- SnMo₂WS₈ (Pm, monoclinic): r2SCAN+D3(BJ) lattice parameter along the a axis 7.208 Å, b-axis length 3.258 Å, cell length c 9.885 Å, density 5.402 g/cm³, mean nearest-neighbour (NN) spacing 2.423 Å, angle between the a and c axes of the conventional cell 96.15 °
- 1T-NbS2 (P-3m1): r2SCAN+rVV10 lattice parameter along the a axis 3.375 Å, cell length c 5.918 Å [experiment: NbS2 (P-3m1): a = 3.42, c = 5.938 Å (film, 293 K, synchrotron powder XRD)]